compound & space group & case & functional & remark & V/N [Å3/atom] & experiment \\
\hline
BaSrGa4O8 & P1 & - & DFT-PBEsol & - & 15.0 & - \\
CsSe3 & P-1 & +1.6% uniaxial strain along [001] & PET-OMat-S+D3(BJ) (machine-learned potential) & - & 34.1 & - \\
Sc2SbS & R-3m & - & DFT-r2SCAN & - & 21.4 & - \\
Ir2ZnGa & Fm-3m & - & DFT-PBEsol & - & 13.5 & - \\
Pt4Ni3 & R3 & no spin & rVV10 & - & 14.1 & - \\
TiMoCo6 & P-6m2 & - & SevenNet-l3i5 (machine-learned potential) & - & 11.5 & - \\
MgZn5S3Te3 & P3m1 & +0.75% uniaxial strain along [11-20] & DFT-PBEsol & - & 24.1 & - \\
CaIrGaSn & Cmc2_1 & at 1.5 GPa & DFT-HSE06 & - & 20.3 & - \\
TiPtS2Te2 & P2/m & - & vdW-DF-cx & - & 22.1 & - \\
NaYCo4O8 & F-43m & -2% biaxial strain in the (001) plane & DFT-r2SCAN & - & 10.4 & - \\
SnC & P63mc & +0.8% uniaxial strain along [11-20] & optB88-vdW & - & 16.9 & - \\
RbAlAsH & P63mc & - & DFT-r2SCAN & - & 23.3 & - \\
C4H5F2NO2 & P2_1/c & at 1.5 GPa & rVV10 & - & 8.3 & C4H5F2NO2 (P21/c) at ambient pressure: volume 9.49 Å³/atom (293 K, diffraction) \\
Pb2SnZr3O9 & P4/mmm & - & DFT-PBEsol & - & 14.2 & - \\
Sn4Ge4SeSTe6 & Pm & -1% biaxial strain in the (001) plane & PET-OMAD-S (machine-learned potential) & - & 26.9 & - \\
CoAg7 & Fm-3m & - & EAM (force field) & not the ground state & 16.4 & - \\
CuInTe2 & I-42d & -2% biaxial strain in the (001) plane & DFT-PBEsol & - & 29.1 & unstrained CuInTe2 (I-42d): volume 29.33 Å³/atom (diffraction) \\
C6H2B2Cl2Se4 & P-1 & - & rev-vdW-DF2 & - & 19.2 & - \\
La3Mg4Sc & P4/mmm & - & DFT-PBEsol & - & 27.9 & - \\
C5H6N2O5 & P-1 & - & PET-MAD-S 1.6+D3(BJ) (machine-learned potential) & - & 9.1 & volume 9.51 Å³/atom (298 K, diffraction) \\
HgCu5 & P-62m & - & DFT-r2SCAN & - & 13.0 & - \\
TaPtSSe3 & P3m1 & - & DFT (LDA) & - & 20.3 & - \\
CoPtPd2Si5 & P3m1 & - & DFT-HSE06 & - & 15.1 & - \\
NbMoCr2N2 & P4mm & -1% biaxial strain in the (001) plane & DFT-PBEsol & - & 10.5 & - \\